BaSr3S6 (space group Imm2) was studied in WC (remark: doubtful: it includes the strain energy of another functional's geometry), where its energy of mixing from Ba2S3 and Sr2S3 in the I41md structure equals 14.95 meV/atom.
A (100)-oriented surface of tetragonal BeLiAs (space group P4/nmm, No. 129) (7.5 Å slab) was studied in SCAN, where its electron affinity equals 2.7 eV.
Within r2SCAN+rVV10, V_Se (q = 0) (site 3 of 3) in trigonal Mo₃WSe₃Te₅ (space group P3m1, No. 156) (36-atom supercell, elemental reference states) (remark: doubtful: it includes the strain energy of another functional's geometry) is found to have a defect formation energy of 3.3 eV.
Within DFT-PBE, monoclinic AlIn₃N₄ (space group Cm, No. 8) is found to have a mean distance from In to its 4 nearest neighbours of 2.166 Å.
Within DFT-r2SCAN, a neutral Mg vacancy in MgZnO2 (space group Cmmm) (32-atom cell, from the pure elements) is found to have a defect formation energy of 8.8 eV.
Within DFT-PBEsol, cubic Co₂FeBe (space group Fm3̄m, No. 225) is found to have a volume of 10 Å³ per atom.
Within DFT-PBE, tetragonal Cu₃Li (space group I4/mmm, No. 139) is found to have a lattice constant a of 3.638 Å and a lattice constant c of 7.323 Å.
A (001)-oriented surface of cubic tin carbide (SnC) (space group Fm3̄m, No. 225) (11.9 Å slab) was studied in PBE+SOC (remark: doubtful: it includes the strain energy of another functional's geometry), where its surface energy equals 0.6 J/m².
Within DFT-PBE, a (110)-oriented surface of clausthalite (lead selenide) (8.7 Å slab) is found to have a calculated band gap of 1.1 eV. When bulk PbSe (halite, Fm-3m) is measured, the band gap is 0.27 eV.
Within r2SCAN+D3(BJ)-ATM, a (010)-oriented surface of monoclinic Nb₂Se₃ (space group P2₁/m, No. 11) (6.9 Å slab) is found to have a work function of 4.9 eV.
Within DFT (LDA), a (110)-oriented surface of tetragonal PtRh (space group P4/mmm, No. 123) (7.7 Å slab) (remark: doubtful: it includes the strain energy of another functional's geometry) is found to have a surface energy of 2.7 J/m².
CuAgIn2Se4 (space group I-4) was studied in PET-OMAD-S (machine-learned potential), where its elastic Debye temperature equals 186.9 K.
triclinic ZnMgSn₆O₈ (space group P1, No. 1) was studied in DFT-PBEsol, where its density equals 5.648 g/cm³, its mean distance to the nearest neighbour equals 2.091 Å, its lattice constant a equals 5.942 Å, its lattice constant b equals 5.990 Å, its lattice constant c equals 7.902 Å and its mean distance from Zn to its 4 nearest neighbours equals 2.002 Å.
Within DFT-r2SCAN, the (100) surface of NbVO5 (space group Pmn21) (3.7 Å film) is found to have an electron affinity of 4.7 eV.
monoclinic PtIrSi₂ (space group P2₁/m, No. 11) was studied in DFT (LDA), where its density of states within about 0.4 eV of the Fermi level equals 0.166 states/eV per atom.
Within DFT-r2SCAN, In_Sn (site 1 of 2) in monoclinic Sn₈AuPd (space group C2, No. 5) (substituted fraction x = 1/24) (remark: doubtful: it includes the strain energy of another functional's geometry) is found to have a substitution energy of -0.2 eV.
Within r2SCAN+SOC, a (001)-oriented surface of ζ-Fe2N-type ditungsten carbide (10.4 Å slab) is found to have a work function of 4.0 eV. Experiment gives W2C (phase not stated) a work function of 4.58 eV (Richardson value, A = 190 A/cm2K2, thermionic emission).
Nb_W in a sheet of WSeTe (substituted fraction x = 1/12) was studied in DFT-r2SCAN, where its lattice constant a equals 3.443 Å, its lattice constant b equals 5.939 Å, its height between the outermost atoms equals 3.799 Å, its mean distance from the doped site to its 6 nearest neighbours equals 2.679 Å and its change in area per atom equals 0.550 %.
A (110)-oriented surface of orthorhombic TiHfSi₄ (space group F222, No. 22) (8.4 Å slab) was studied in DFT-r2SCAN, where its surface energy equals 2.2 J/m².
Within PBE+D3(BJ), a freestanding sheet of hexagonal NbSSe (space group P6₃mc, No. 186) (1L nanosheet) is found to have a mean distance to the nearest neighbour of 2.512 Å, a height between the outermost atoms of 3.244 Å and a lattice constant a of 3.373 Å.
FeCoPtNi (space group P4mm) was studied in DFT-PBE, where its density of states within about 0.2 eV of the Fermi level equals 1.018 states/eV per atom, its mean Fermi velocity equals 2.883 10⁵ m/s, its spin polarisation near the Fermi level equals -69.33 % and its largest spin moment on one atom equals 2.753 μB.
Within DFT-PBEsol, cubic AlAgLi₂ (space group F4̄3m, No. 216) is found to have a density of states within about 0.4 eV of the Fermi level of 0.336 states/eV per atom.
Within HSE03, Ni_Zn (site 1 of 3) in orthorhombic Zn₅Mg₃O₈ (space group Amm2, No. 38) (Ni doping level: 20%) is found to have a calculated widest gap near the Fermi level of 1.320 eV, a calculated gap between filled and empty levels of 1.320 eV, a net spin moment of the cell of 2 μB and a largest spin moment on one atom of 1.722 μB.
Within DFT-PBEsol, a (010)-oriented surface of orthorhombic tin monosulfide (SnS) (space group Pnma, No. 62) (6.0 Å slab) is found to have a surface energy of 0.5 J/m².
Within SevenNet-l3i5 (machine-learned potential), orthorhombic CoTiSi (space group Pnma, No. 62) is found to have an energy of formation of -0.9 eV per atom.
Within DFT-PBE, guanajuatite (bismuth selenide) is found to have an energy of formation of -0.4 eV per atom. Experimentally, Bi2Se3 (R-3m) has a formation enthalpy of -33.45 kcal/mol, or -0.2901 eV/atom (298 K, thermochemical measurement).
monoclinic AlScGa₆In₄N₁₂ (space group Cm, No. 8) was studied in MACE-MPA-0 (machine-learned potential), where its shear modulus (Hill average) equals 61.28 GPa, its Young's modulus (Hill average) equals 158.3 GPa, its highest zone-centre vibration of the computed cell equals 684.3 cm⁻¹, its energy of mixing from In2Ga3AlN6 and In2Ga3ScN6 in the Pm structure equals 2.375 meV/atom, its Poisson's ratio (Hill average) equals 0.291 and its longitudinal speed of sound in a polycrystal equals 5.959 km/s.
Within DFT-PBE, a (112̄0)-oriented surface of trigonal MgCd₂SeTe₂ (space group P3m1, No. 156) (4.5 Å slab) is found to have a calculated band gap of 2.2 eV.
Within DFT-PBE, Lu_In (q = 0) in cubic InAu₂Lu (space group Fm3̄m, No. 225) (supercell size: 32 atoms) is found to have a mean outward shift of the defect site's first shell of neighbours of -0.085 Å and a largest shift of a host atom of 0.085 Å.
Within DFT-r2SCAN, MgCdSeS (space group Cm) is found to have a mean electronic relative permittivity of 4.842 and a long-wavelength refractive index (mean over directions) of 2.200.
Within DFT-PBE, rocksalt magnesium sulfide is found to have a volume of 18 Å³ per atom. Measurements on it find a volume of 17.61 Å³/atom (diffraction).
A (001)-cut slab of CuAl₂ (film thickness ~13 Å, {111}-oriented with respect to the parent cubic axes) was studied in DFT-PBEsol, where its density of states within about 0.2 eV of the Fermi level equals 0.364 states/eV per atom.